Calculated properties

PET-MAD-S 1.6 (machine-learned potential) predicts that WCrO6 [P4/mmm] (remark: without LO-TO splitting) has a highest zone-center phonon frequency of 855 cm⁻¹.

SevenNet-0+D3(BJ) (machine-learned potential) predicts that Rb2Cu2Ti2PN3 [Fmm2] has a formation energy of -0.5 eV per atom.

Experiment gives Fe5Co4Ni (alloy, Im-3m) a saturation moment per atom of 2.126 μB (300 K, VSM saturation at room temperature). rSCAN predicts that Fe5Co4Ni [R-3m] has a net magnetic moment of 2.3 μB per atom.

DFT (PBEsol) predicts that Pd3As [I-4] (-1% biaxial strain in the (001) plane) has a density of states within about 0.4 eV of the Fermi level of 0.424 states/eV per atom, an energy relative to the unstrained cell of 1.333 meV/atom and a mean in-plane stress, positive in tension of -1.505 GPa.

DFT (PBEsol) gives FeCoB [Cm] (+1.6% uniaxial strain along [010]) a lattice constant a of 7.028 Å, a lattice constant b of 4.211 Å, a lattice constant c of 6.964 Å, a density of 8.096 g/cm³, a mean distance to the nearest neighbour of 2.099 Å and a shortest distance from B to its first shell of neighbours of 2.049 Å.

Stillinger-Weber (force field) predicts that HgZn4S3Se2 [R3m] has a shear modulus (Hill average) of 27.93 GPa, a Young's modulus (Hill average) of 74.79 GPa, an elastic constant C11 of 110.1 GPa, an elastic constant C12 of 56.33 GPa, an elastic constant C13 of 58.18 GPa and an elastic constant C33 of 132.7 GPa.

DFT (PBEsol) gives ZrTa4W3C8 [R3m] (-0.8% biaxial strain in the (0001) plane) a lattice constant a of 3.111 Å, a lattice constant c of 61.85 Å, a density of 14.06 g/cm³, a mean distance to the nearest neighbour of 2.193 Å, a shortest distance from W to its first shell of neighbours of 2.159 Å and a longest distance from W to its first shell of neighbours of 2.210 Å.

DFT (PBEsol) gives ZrFeH2 [Cmmm] a formation energy of -0.3 eV per atom.